Simulation summary

orthorhombic Bi2 Fe4 O9 in Pbam, no. 55
functional: rev-vdW-DF2
calculated direct gap Eg^dir: 0.59 eV
measured: Bi2 Fe4 O9 (Pbam): smallest direct gap 2.8 eV (film, optical)

orthorhombic Hf1 O3 Pb1 in Pbam, no. 55
functional: BLYP
calculated direct gap Eg^dir: 2.95 eV
measured: band gap 3.4 eV (perovskite, optical measurement)

rock salt SrS in Fm-3m, no. 225, on the r2SCAN+rVV10 structure
functional: CAM-B3LYP
calculated direct gap Eg^dir: 6.92 eV
measured: smallest direct gap 4.83 eV (NaCl structure, 2 K, at X)

antifluorite Mg2Pb
functional: HSEsol
calculated direct gap Eg^dir: 0.73 eV

orthorhombic Cd1 Ge1 Li2 S4 in Pmn21, no. 31, on the r2SCAN structure
functional: G0W0 from r2SCAN, plus r2SCAN's shift by spin-orbit coupling
calculated direct gap Eg^dir: 4.08 eV
measured: band gap 3.1 eV

cubic spinel ZnGa2O4, on the r2SCAN structure
functional: HISS
calculated direct gap Eg^dir: 5.70 eV

cervantite (SbO2)
functional: r2SCAN+rVV10
calculated direct gap Eg^dir: 2.69 eV
measured: band gap 3.26 eV (powder, UV-vis absorption at room temperature)

monoclinic Ge1 In2 Na2 S6 in Cc, no. 9
functional: r2SCAN0
calculated direct gap Eg^dir: 4.45 eV
measured: band gap 3.17 eV (powder, 298 K, UV-vis diffuse reflectance)

orthorhombic Cs2 Ge3 Mg1 Se8 in P212121, no. 19, on the r2SCAN+rVV10 structure
functional: HSE06 with spin-orbit coupling
calculated direct gap Eg^dir: 2.44 eV
measured: band gap 2.04 eV (orthorhombic)

Cs3Sb2I9 in P-3m1, on the r2SCAN+rVV10 structure
functional: an optimally tuned hybrid with spin-orbit coupling
calculated direct gap Eg^dir: 2.28 eV

tetragonal Cd1 Mo1 O6 Te1 in P-421m, no. 113, on the r2SCAN+rVV10 structure
functional: CAM-B3LYP
calculated direct gap Eg^dir: 7.41 eV
measured: band gap 3.59 eV (tetragonal)

stibnite (Sb2S3)
functional: r2SCAN+D4
calculated direct gap Eg^dir: 1.62 eV
measured: smallest direct gap 1.72 eV (single crystal, optical absorption)

Zn2In2S5 in R3m, on the r2SCAN+rVV10 structure
functional: HSE06 with spin-orbit coupling
calculated direct gap Eg^dir: 0.84 eV
measured: band gap 2.65 eV (IIIa, 77 K, direct, E perpendicular to c, reflection)

CuInTe2 in I-42d
functional: HSE06, corrected for spin-orbit coupling
calculated direct gap Eg^dir: 0.78 eV
measured: band gap 0.95 eV (chalcopyrite, 298 K)

α-Na3PS4
functional: HSE06+D3
calculated direct gap Eg^dir: 3.29 eV
measured: band gap 4.05 eV (powder, UV-vis diffuse reflectance)

orthorhombic Cs3 Cu2 I5 in Pnma, no. 62, on the r2SCAN+rVV10 structure
functional: mBJ
calculated direct gap Eg^dir: 3.46 eV
measured: optical gap 4.25 eV (as the lowest-energy peak, at 10 K, by photoluminescence excitation spectroscopy, on a single crystal)

orthorhombic PdS2 in Pbca, on the r2SCAN structure
functional: an optimally tuned hybrid with spin-orbit coupling
calculated direct gap Eg^dir: 1.93 eV

crocoite (PbCrO4)
functional: r2SCANh
calculated direct gap Eg^dir: 2.87 eV
measured: band gap 2.3 eV (monazite, monoclinic P21/n, optical absorption)

monoclinic B2 O10 Pb4 S1 in P21/c, no. 14, on the r2SCAN structure
functional: r2SCANh
calculated direct gap Eg^dir: 4.32 eV
measured: band gap 4.03 eV (monoclinic)

monoclinic Cl4 Te1 in C2/c, no. 15
functional: DFT-r2SCAN
calculated direct gap Eg^dir: 3.39 eV

cubic Br4 Ti1 in Pa-3, no. 205
functional: PBE+D3
calculated direct gap Eg^dir: 2.65 eV

trigonal Al1 F6 Li1 Sr1 in P-31c, no. 163
functional: revPBE
calculated direct gap Eg^dir: 7.41 eV
measured: optical gap 10.4 eV (optical absorption edge)

ZnB12O14(OH)10 in P21/c, on the r2SCAN+rVV10 structure
functional: G0W0 from r2SCAN, plus r2SCAN's shift by spin-orbit coupling
calculated direct gap Eg^dir: 9.51 eV

orthorhombic N8 Si5 Sr2 in Pmn21, no. 31
functional: DFT (LDA)
calculated direct gap Eg^dir: 3.21 eV
measured: optical gap 4.4 eV (approximate, reflection spectrum)